DFT results

At the DFT (LDA) level, Sn2Ge2TeSe3 in Pm shows a mean atomic volume of 25.1 Å³/atom.
Experimentally, Ba2YNbO6 (Fm-3m) has a volume of 14.99 Å³/atom (diffraction). At the DFT (PBE) level, BYNO in Fm3̄m, No. 225 shows a mean atomic volume of 15.4 Å³/atom.
According to DFT (r2SCAN), Al₂O₄Sn in Ama2, No. 40 has a mean atomic volume of 14.0 Å³/atom.
At the DFT (PBEsol) level, Br₃Ca₂P₃Si₂ in Cm, No. 8 shows a mean atomic volume of 24.6 Å³/atom.
As measured, ZrN (Fm-3m) has a volume of 11.99 Å³/atom (diffraction). At the DFT (PBE) level, zirconium nitride in P6₃/mmc, No. 194 shows a mean atomic volume of 12.1 Å³/atom.
According to DFT (LDA), Cd4Se2STe in Pmm2 has a mean atomic volume of 27.4 Å³/atom.
Experiment gives CdO (Fm-3m) a volume of 12.94 Å³/atom (diffraction). According to SevenNet-l3i5 (machine-learned potential), CdO in Fm-3m has a mean atomic volume of 13.7 Å³/atom.
At the DFT (PBE) level, PdNiGe2 in P21/m shows a mean atomic volume of 15.2 Å³/atom.
At the MACE-MPA-0+D3(BJ) (machine-learned potential) level, Hf₂Se₆Zr in C2/m, No. 12 shows a mean atomic volume of 24.1 Å³/atom.
At the PET-OMAD-S (machine-learned potential) level, ordered Zr₀.₅Ti₀.₅O₂ in P2₁2₁2, No. 18 shows a mean atomic volume of 11.2 Å³/atom.
Experiment gives CuAl2O4 (Fd-3m) a volume of 9.40 Å³/atom (diffraction). According to DFT (PBEsol), CuAl2O4 in Fd-3m has a mean atomic volume of 9.4 Å³/atom.
At the DFT (r2SCAN) level, Ag₄AuIn₅Sn₂ in Cm, No. 8 shows a mean atomic volume of 22.4 Å³/atom.
At the MACE-MPA-0 (machine-learned potential) level, IrPtSi₂ in P2₁/m, No. 11 shows a mean atomic volume of 14.9 Å³/atom.
At the PET-OMat-S+D3(BJ) (machine-learned potential) level, lithium tetraselenophosphate in I4̄2m, No. 121 shows a mean atomic volume of 21.9 Å³/atom.
In the lab, Co (P63/mmc) shows a volume of 11.07 Å³/atom (diffraction). According to EAM (force field), alpha-cobalt in P6₃/mmc, No. 194 has a mean atomic volume of 11.1 Å³/atom.
According to PET-OMat-S (machine-learned potential), In3Al2GaN6 in C2/m has a mean atomic volume of 10.9 Å³/atom.
At the MACE-MPA-0 (machine-learned potential) level, CuLaOSb in P4/nmm, No. 129 shows a mean atomic volume of 20.5 Å³/atom.
According to PBE+D3(BJ), CuI₂O₂Sr₂ in I4/mmm, No. 139 has a mean atomic volume of 22.7 Å³/atom.
According to PET-OMat-S (machine-learned potential), Hf3ZrGe2Si6 in C2 has a mean atomic volume of 16.8 Å³/atom.
At the DFT (PBEsol) level, FeRu in P4/mmm shows a mean atomic volume of 11.7 Å³/atom.
At the MACE-MPA-0 (machine-learned potential) level, Fe₂H₂TiZr in Amm2, No. 38 shows a mean atomic volume of 10.4 Å³/atom.
According to DFT (PBEsol), Pd2Pt2Al3Ge in P1 has a mean atomic volume of 14.5 Å³/atom.
In experiments on BN (F-43m), the volume is 5.91 Å³/atom (diffraction). At the PET-OMAD-S (machine-learned potential) level, w-boron nitride in P6₃mc, No. 186 shows a mean atomic volume of 5.9 Å³/atom.
According to PET-OMat-S (machine-learned potential), In2ClI in C2/m has a mean atomic volume of 35.8 Å³/atom.